First-principles data

1. VAu2 (space group Cmcm): DFT-r2SCAN net magnetization 0.00 Bohr magnetons per atom
2. cubic perovskite calcium ferrate(IV): r2SCAN+SOC net magnetization 0.73 Bohr magnetons per atom
3. FeCo3Al2 (space group P4/mmm): DFT-PBEsol net magnetization 0.85 Bohr magnetons per atom
4. KSmSe2 (space group R-3m), at 1 GPa: PBEsol+U net magnetization 1.27 Bohr magnetons per atom
5. CrNiP (space group P-62m): optB88-vdW net magnetization 0.86 Bohr magnetons per atom [lab value: CrNiP (Pnma): net moment 0.272 μB/atom (with 9.7% by weight of a second CrNiP phase, at 4.2 K, from an Arrott plot of magnetisation, on a polycrystal)]
6. VSTe (space group P3m1): PBEsol+SOC net magnetization 0.37 Bohr magnetons per atom
7. RuCuBi2O6 (space group R3): HISS (remark: not the ground state) net magnetization 0.30 Bohr magnetons per atom
8. Hf2VS3Te3 (space group P3m1), lattice fixed to that of Hf2NbS3Te3: rVV10 net magnetization 0.14 Bohr magnetons per atom
9. K2BiRuO6 (space group Fm-3m): PBEsol+SOC net magnetization 0.10 Bohr magnetons per atom
10. ZrTaCoSi2 (space group F222): DFT (LDA) net magnetization 0.27 Bohr magnetons per atom
11. Hf2CrMn3 (space group R-3m), uniaxial [1-100] strain of +1.5%: DFT-PBEsol net magnetization 0.33 Bohr magnetons per atom
12. MgFeO4 (space group Pnc2), on the lattice of MgRuO4: revTPSS net magnetization 0.33 Bohr magnetons per atom
13. Hf4VRu (space group P4/mmm): DFT-r2SCAN (remark: not the ground state) net magnetization 0.60 Bohr magnetons per atom
14. CrGaV2O8 (space group C2/m): DFT-PBEsol net magnetization 0.25 Bohr magnetons per atom
15. NiPt3 (space group R-3m): DFT-PBEsol (remark: doubtful) net magnetization 0.24 Bohr magnetons per atom
16. Ti3Ge (space group Pm-3n), lattice fixed to that of Ti3Sn: revTPSS net magnetization 0.22 Bohr magnetons per atom
17. Pb2NiF6 (space group P-3): rVV10+SOC net magnetization 0.22 Bohr magnetons per atom
18. FeSb2 (iron diantimonide) (space group I4/mcm): DFT-r2SCAN net magnetization 0.88 Bohr magnetons per atom
19. MnFe2Pt3 (space group P4/mmm): vdW-DF-C09 (remark: not the ground state) net magnetization 1.82 Bohr magnetons per atom
20. MnGa (space group Cmcm), +1.2% shear strain between [100] and [010]: DFT-r2SCAN net magnetization 1.68 Bohr magnetons per atom
21. L10 CoPt, uniaxial [001] strain of +2%: optB88-vdW net magnetization 1.10 Bohr magnetons per atom [lab value: unstrained CoPt (P4/mmm): net moment 1.2 μB/atom]
22. HfVS4 (space group P2/m): HSE06+D3(BJ) net magnetization 0.17 Bohr magnetons per atom
23. MgMnCo2 (space group P4/mmm): r2SCAN+rVV10 net magnetization 1.00 Bohr magnetons per atom
24. χ-WCo3: PBEsol+SOC net magnetization 0.21 Bohr magnetons per atom